formula & space group & system & method & remark & result & expt. \\
\hline
GaAl3O6 & R-3 & +2% biaxial strain in the (0001) plane & LDA & - & energy difference ΔE with respect to the unstrained lattice 12.10 meV/atom; average of the two in-plane principal stresses (tension taken as positive) 10.25 GPa & - \\
SnCO$_{4}$ & C2 & - & LDA & - & electron band mass 0.74 m_e & - \\
AlB$_{7}$N$_{8}$ & Cm & - & PBE+D3(BJ) & - & lattice parameter a 14.52 Å; unit cell dimension b 2.564 Å; cell length c 8.808 Å; ρ 2.415 g/cm3; avg. NN distance r$_{NN}$ 1.463 Å; lattice parameter β (conventional cell) 115.8 ° & - \\
In$_{4}$Te$_{2}$SeS & Pm & - & LDA & doubtful: the gap is so narrow that the bands may be crossed or inverted & computed band gap E$_{g}$ 0.11 eV & - \\
CoCu3 & Pm-3m & - & PBEsol & - & magnetic moment per atom 0.31 Bohr magnetons per atom & - \\
Ga$_{3}$In$_{3}$NAs$_{5}$ & Pm & ε_[001] = +1.6%, uniaxial & PBEsol & - & longest center-to-vertex distance in the N coordination polyhedron 2.307 Å; strain averaged over the two transverse directions -0.326 % & - \\
WMoS2Se2 & P-6m2 & - & PBE+D3(BJ) & - & bulk modulus B 60 GPa & - \\
Al$_{2}$GaInO$_{6}$ & Cm & +1% equibiaxial strain in (001), other strain components zero & LDA & - & computed E$_{g}$^dir 2.574 eV & - \\
Al$_{6}$AsSb$_{5}$ & P3m1 & - & SevenNet-0 (machine-learned potential) & - & c$_{44}$ 17.07 GPa; isotropic Poisson ratio (VRH) 0.336; Vickers hardness (empirical model) 2.878 GPa; longitudinal acoustic velocity (polycrystalline average) 4.373 km s⁻¹; speed of sound (shear waves, polycrystal) 2.175 km s⁻¹; Debye temperature Θ$_{D}$ from the average sound velocity 236.4 K & - \\
hexagonal dicobalt germanide & P6$_{3}$/mmc & at 10 gigapascals & PBEsol & - & D(E) averaged from about 0.2 eV below to about 0.2 eV above E$_{F}$ 0.998 states/eV per atom & - \\
Cs3RbCl4 & Cmmm & -1% biaxial strain in the (001) plane & PBE & - & lattice parameter a 8.236 Å; unit cell dimension b 16.46 Å; cell length c 4.171 Å; ρ 3.676 g/cm3; avg. NN distance r$_{NN}$ 3.546 Å; shortest Rb nearest-neighbour distance 3.526 Å & - \\
Cd3ZnS4 & P3m1 & - & LDA & - & cell volume per atom 22.4 Å³/atom & - \\
PbSi$_{3}$C$_{2}$Ge$_{2}$ & P3m1 & - & vdW-DF-cx & - & ΔH$_{f}$ 0.21 eV/atom & - \\
Al$_{2}$GaIn$_{2}$P$_{5}$ & Cm & at the lattice parameters of In$_{2}$GaAl$_{2}$As$_{5}$ & PBEsol & - & avg. NN distance r$_{NN}$ 2.486 Å; avg. NN distance at the P site (4 neighbors) 2.529 Å & - \\
ordered Hf$_{0.25}$Zr$_{0.75}$Se$_{2}$ & I-42m & - & PBE & - & cell volume per atom 24.7 Å³/atom & - \\
HfSiC$_{2}$ & P3m1 & - & SevenNet-0 (machine-learned potential) & without LO-TO splitting & ω$_{max}$(Γ) 825 cm^-1 & - \\
zirconium silicon telluride & P4/nmm & (100) in-plane biaxial strain of +1% & PBE+D3(BJ) & - & energy difference ΔE with respect to the unstrained lattice 2.155 meV/atom; average of the two in-plane principal stresses (tension taken as positive) 1.675 GPa & - \\
fcc elemental iron & - & - & AM05 & not the ground state; doubtful & bulk modulus B 322 GPa & bulk modulus 127 GPa (fcc, zero-pressure value from linear pressure fit, synchrotron X-ray diffraction) \\
TiZrPbCaO$_{6}$ & Pm & - & PBEsol & - & shortest Ti nearest-neighbour distance 1.760 Å; longest center-to-vertex distance in the Ti coordination polyhedron 2.001 Å & - \\
Ti$_{2}$CaSrO$_{6}$ & I-42m & - & B3LYP & - & computed band gap E$_{g}$ 4.05 eV & - \\
CdZnS2 & P3m1 & - & PBE+D4 & without LO-TO splitting & ω$_{max}$(Γ) 325 cm^-1 & - \\
ordered Zr$_{0.4}$Ti$_{0.6}$ & R-3m & - & PBEsol & - & ΔH$_{f}$ 0.12 eV/atom & - \\
TiNb2MoN4 & P3m1 & - & r2SCAN & - & cell volume per atom 10.4 Å³/atom & - \\
FeCaO$_{2}$ & P4/mmm & at the lattice parameters of CaCuO$_{2}$ & RPBE & - & D(E) averaged from about 0.2 eV below to about 0.2 eV above E$_{F}$ 0.442 states/eV per atom; average Fermi velocity 3.382 10⁵ m/s; spin polarization near the Fermi level -67.66 %; largest local magnetic moment (spin contribution) 2.784 μ_B & - \\
wurtzite mercury(II) telluride & - & - & PBEsol & - & cell volume per atom 34.6 Å³/atom & HgTe (F-43m): volume 33.85 Å³/atom (diffraction) \\
strontium digallide & P6/mmm & - & r2SCAN & - & electronic density of states at the Fermi level N(E$_{F}$) 0.380 states/eV per atom; average Fermi velocity 6.210 10⁵ m/s & - \\
molybdenum mononitride & P6$_{3}$/mmc & - & LAK & - & D(E) averaged from about 0.2 eV below to about 0.2 eV above E$_{F}$ 0.346 states/eV per atom & - \\
GeSi$_{5}$ & P2/m & - & HSE06@PBE & - & computed E$_{g}$^dir 1.241 eV & - \\
Sr$_{2}$H$_{2}$ClBr & P4mm & at 4 gigapascals & PBE+D2 & - & mean high-frequency relative permittivity 3.961; directionally averaged long-wavelength refractive index 1.990; double refraction (n$_{e}$ − n$_{o}$) 0.007 & - \\
ordered In$_{0.5}$Ga$_{0.5}$Se & P4/mmm & - & PBE & - & bulk modulus B 53 GPa & - \\
BiSbTe$_{3}$ & R-3m & ε_[1-100] = +3%, uniaxial & PBE+D3(BJ) & - & cell volume per atom 32.8 Å³/atom & - \\
ordered InP$_{0.8}$As$_{0.2}$ & R3m & - & PET-MAD-S 1.6 (machine-learned potential) & without LO-TO splitting & ω$_{max}$(Γ) 334 cm^-1 & - \\